Simulation summary

tetragonal zinc cyanamide (space group I-42d, No. 122) | GW (G₀W₀@HSE06) | calculated bandgap: 6.0 eV; vs experimental value: band gap = 4.32 eV (indirect gap)
monoclinic ZrGdF7 (space group P21, No. 4) | HSE06 | calculated bandgap: 8.5 eV
tetragonal CoHfGe2 (space group P4/nmm, No. 129) | r²SCAN | net magnetization: 0.0 Bohr magnetons per atom
V-phase Ni4Ti4Si7 (411), no spin | r²SCAN | WF: 4.7 eV
tetragonal AlFeMn (space group P4/nmm, No. 129) | r²SCAN | G: 58 GPa | elastic modulus: 147 GPa
chalcopyrite SnCdSb2 (100) | r²SCAN | specific surface energy: 0.5 J/m2
TiRuO4 (space group Cmmm) | r²SCAN | G: 110 GPa | elastic modulus: 288 GPa
monoclinic Al4Y2Sr6O15 (space group P2/c, No. 13) | r²SCAN | G: 59 GPa | elastic modulus: 148 GPa
half-Heusler NiScSb | HSE06 | calculated bandgap: 0.4 eV; vs experimental value: band gap = 0.38 eV (Arrhenius fit of resistivity)
half-Heusler CaLiAs (space group F-43m, No. 216) | r²SCAN | mean atomic volume: 24 A^3/atom
O1-nickel dioxide (space group P-3m1, No. 164) | G0W0 with the Bethe-Salpeter equation (from r2SCAN) (remark: estimated for the indirect exciton, with the direct one at 1.90 eV) | calculated optical band gap (G0W0-BSE): 1.67 eV
orthorhombic manganese uranate (space group Imma, No. 74) | r2SCAN+U | calculated direct band gap: 0.77 eV
monoclinic Ti3FeRbO8 (space group Cm, No. 8) | r2SCAN+U | mean atomic volume: 12 A^3/atom
triclinic V2Ti2O7 (space group P-1, No. 2) | r2SCAN+U | G: 93 GPa | elastic modulus: 242 GPa
tetragonal In2GeTe (space group I-42d, No. 122) | the relaxation of a second structure type (r2SCAN) | ΔE_g (DFT) for the transition to the α-NaFeO2-type phase: -0.17 eV | V(α-NaFeO2 type)/V(original phase) − 1: -19.5 %
rhombohedral ULaN2 (space group R-3m, No. 166) | r²SCAN | mean atomic volume: 16 A^3/atom
hexagonal Th2LaSi6 (space group P6/mmm, No. 191) | r²SCAN | theoretical density: 6.85 g/cm3 | energy relative to competing phases: 16 meV/atom | cohesive energy per atom: 5.51 eV per atom | N(E_F): 0.47 per eV per atom
Rb2VO3 (space group Cmcm), (001) surface | r²SCAN (remark: may be polar) | specific surface energy: 1.1 J/m2
LiZnSb (space group F-43m) | r²SCAN | E_f: -0.4 eV per atom
trigonal BaHfP2O8 (space group P-3m1, No. 164) | HSE06 | calculated direct band gap: 6.38 eV
cubic magnesium silicide (space group Fm-3m, No. 225) | r²SCAN | theoretical density: 2.01 g/cm3 | energy relative to competing phases: -87 meV/atom | cohesive energy per atom: 2.90 eV per atom; vs experimental value: density = 2 g/cm³ (antifluorite)
rhombohedral Ra2NF (space group R-3m, No. 166) | HSE06 | calculated direct band gap: 1.81 eV
triclinic V9NiO15 (space group P-1, No. 2) | r²SCAN (remark: the magnetic order is undecided) | net magnetization: 0.6 Bohr magnetons per atom
NdFe6Ga6 (space group Immm) | PBEsol+DMFT at 600 K with a fixed double counting (remark: 4f levels left out; 4f moments left out) | magnetic-ion contribution to the states at the poorer edge of the DMFT gap (0 if there is no gap or a wide band sets it): 0.00 % | DMFT average long-lived local moment per Fe atom: 1.60 Bohr magnetons